Simulation summary

Compound, Symmetry, System, measured, Functional, Calculated VBM–CBM gap [eV]
tetragonal SrCu₂Al₂O₆, "I4/mcm, tetragonal", -, -, PBEsol0, 1.27
rhombohedral Li₂TiMoO₆, "R3, rhombohedral", using the Li₂ZrMoO₆ cell parameters, -, PBEsol, 3.12
hexagonal diamond (carbon), -, "biaxial ε_∥ = -1%, (0001) plane", "unstrained C (diamond, Fd-3m): band gap = 5.45 eV", rSCAN, 3.49
rhombohedral ordered In₀.₈Ga₀.₂As, "R3m, rhombohedral", P = 4 GPa, "In0.8Ga0.2As (alloy, zinc blende, F-43m): band gap = 0.56 eV (film, 77 K, photoluminescence)", PBEsol, 0.00
orthorhombic NiWMo₂, "Cmm2, orthorhombic", -, -, PBEsol, 0.00
rhombohedral InBNAs, "R3m, rhombohedral", -, -, PBE, 0.00
hexagonal In₂PI, "P6̄m2, hexagonal", P = 4 GPa, -, rev-vdW-DF2, 0.00
tetragonal TiHfCN, "P4/mmm, tetragonal", "ε_biax = +2% in the (001) plane, all other strains zero", -, PBEsol, 0.00
tetragonal ordered Ta₀.₅Nb₀.₅Al₃, "P4/mmm, tetragonal", "biaxial ε_∥ = +1%, (001) plane", -, PBEsol, 0.00
SnW₂S₃Se₃, -, free-standing 2D crystal, -, r2SCAN, 0.00
orthorhombic KScSn₂O₆, "Amm2, orthorhombic", using the KScTi₂O₆ cell parameters, -, r2SCAN, 3.60
monoclinic Zr₂GeSiO₈, "C2/m, monoclinic", -, -, HSE06@PBE, 3.28
ScAl3O6, R3, -, -, PBEsol, 5.13
PbFCl-type bismuth oxide bromide, -, -, "optical gap = 2.63 eV (powder, undoped solvothermal microspheres)", GW (G0W0 from LDA), 3.22
triclinic SnGeS₃Se, "P1, triclinic", -, -, r2SCAN, 2.33
trigonal SiC (silicon carbide), "P3m1, trigonal", "ε_biax = +3% in the (101̄0) plane, all other strains zero", "unstrained SiC (6H, P63mc): band gap = 2.9 eV", PBEsol, 1.38